Computed values

CuPd₂Sn [P4/mmm, tetragonal], neutral vacancy on the Cu sublattice (VCu), 32-atom supercell by r²SCAN+D3(BJ) => density of states within about 0.4 eV of the Fermi level 0.442 states/eV per atom
Ba₂Ge₃PdZn₄ [C222, orthorhombic], substitutional Ga on the Zn site (GaZn) (site 1 of 3), substituted fraction x = 1/12 by GGA-PBEsol => lattice constant a 6.301 Å, lattice constant b 6.327 Å, lattice constant c 10.37 Å, mean distance from the doped site to its 4 nearest neighbours 2.629 Å, change in volume per atom 0.451 %
Al₂MoN₄W(112̄0) surface [P3m1, trigonal], 7.5 Å thick by TASK => work function 3.15 eV
SnTi₂ [P6₃/mmc, hexagonal] by PBEsol+U (remark: doubtful: the average over energy may be far from the value at the Fermi level itself, and can even change the other way) => density of states within about 0.4 eV of the Fermi level 0.913 states/eV per atom
Mg₃S₂Se(010) surface [Immm, orthorhombic], 13.2 Å thick by HSE => calculated band gap 3.00 eV
AlInN₃Sc [C2/c, monoclinic] by r²SCAN => mean electron effective mass 0.67 m_e
iron sesquioxide [R3̄c, rhombohedral], substitutional Cu on the Fe site (CuFe), substituted fraction x = 1/16 by HSE (remark: doubtful) => net spin moment of the cell 73 μB, largest spin moment on one atom 4.267 μB
LaScNi2Si2, (11-20) film, about 8 Å thick (on the ordered crystal's own axes), with Lu for the outermost La by mBEEF => work function 4.25 eV
AlLaO₆Y₂ [R3, rhombohedral] by r²SCAN0 => calculated band gap 7.14 eV
CoSe₂Ti₃Zr₃ [P31m, trigonal] by r²SCAN => density of states within about 0.4 eV of the Fermi level 0.748 states/eV per atom
Co₂InTi₂(101) surface [P4/mbm, tetragonal], 10.7 Å thick by HISS => calculated band gap 0.00 eV
LaAuO [P4/nmm], (101) surface, 14.1 Å film by HSE12s => electron affinity 3.45 eV
Sc8Ta [I4/mmm], (001) surface, 6.7 Å film by PET-MAD-S 1.6 (machine-learned potential) => surface energy 1.26 J/m2
AlGaInTe₃ [C2/m, monoclinic] by PET-OMat-S (machine-learned potential) => formation energy -0.26 eV/atom
Rh₃ScY₂, (010) film, parent-cubic {110} orientation, with a thickness of about 14 Å by BEEF-vdW => calculated band gap 0.00 eV
Pb₂S₂SeSn [Pm, monoclinic], neutral vacancy on the Se sublattice (VSe) (next to 4 Pb and 2 Sn), 24-atom host supercell, chemical potentials taken from the elemental phases by HSE (remark: doubtful: it includes the strain energy of another functional's geometry) => formation energy 2.22 eV
TaWCo4 [P-3m1], (10-10) surface, 4.0 Å film by r²SCAN => density of states within about 0.2 eV of the Fermi level 0.958 states/eV per atom, spin polarisation near the Fermi level -28.06 %, largest spin moment on one atom 1.672 μB
B1 silver(I) chloride(001) surface, 10.9 Å thick by LDA => calculated smallest direct gap 2.019 eV; vs measured: bulk AgCl (Fm-3m): smallest direct gap = 5.1 eV (roughly, at an unstated temperature, from the absorption edge)
GaInSTe, neutral vacancy on the Te sublattice (VTe) in a sheet, 36-atom host supercell, chemical potentials taken from the elemental phases by SOGGA (remark: doubtful: it includes the strain energy of another functional's geometry) => formation energy 2.30 eV
CoF₆Rh [R3̄, rhombohedral] by CHGNet 0.3.0 (machine-learned potential) => lowest optical phonon at the zone centre (negative if imaginary) 97.68 cm⁻¹
Ge₆Se₈Sn, neutral Sn-on-Se antisite (SnSe) (next to 2 Ge and 1 Sn) in a sheet, 30-atom host supercell, chemical potentials taken from the elemental phases by LDA (remark: doubtful: it includes the strain energy of another functional's geometry) => formation energy 1.44 eV
SiTaV [P6̄2m, hexagonal], neutral vanadium-on-Si antisite (6-fold site), 27-atom supercell by GGA-PBEsol => density of states within about 0.4 eV of the Fermi level 0.823 states/eV per atom, net spin moment of the cell 0.001 μB, largest spin moment on one atom 0.000 μB
Co₂Hf₃Si₄(110) surface [C2/m, monoclinic], 7.1 Å thick by r²SCAN => density of states within about 0.2 eV of the Fermi level 0.615 states/eV per atom
naquite (iron monosilicide), substitutional Zn on the Si site (ZnSi), substituted fraction x = 1/16 by r²SCAN (remark: doubtful: the cells may be in different spin or electronic states, so their differences needn't come from the stated change) => substitution energy 1.05 eV
IrPdTi₆ [Pm3̄, cubic], substitutional Co on the Ir site (CoIr), substituted fraction x = 1/4 by LDA (remark: doubtful: it includes the strain energy of another functional's geometry) => substitution energy 1.74 eV
S₈Sn₃Zr [P2/m, monoclinic] by rev-vdW-DF2 => volume 23.0 Å³/atom
MnNi₃Se₃Te [R3m, rhombohedral] by r²SCAN => formation energy -0.30 eV/atom
wurtzite magnesium selenide, substitutional S on the Se site (SSe), 2.78% S-doped by GGA-PBEsol => calculated widest gap near the Fermi level 2.534 eV, calculated gap between filled and empty levels 2.534 eV; vs measured: undoped MgSe (zinc blende, F-43m): band gap = 4.05 eV (300 K)
AsPt₃Y(100) surface [I4mm, tetragonal], 4.0 Å thick by HSE (remark: doubtful) => density of states within about 0.2 eV of the Fermi level 0.508 states/eV per atom
Pt₃Ti₄ [R3̄, rhombohedral] by optPBE-vdW => density of states within about 0.4 eV of the Fermi level 1.063 states/eV per atom
ZnInSn [F-43m] by r²SCAN => calculated band gap 0.00 eV
triclinic CaGe₂O₅ by HISS => calculated widest gap near the Fermi level 5.950 eV, calculated gap between filled and empty levels 5.950 eV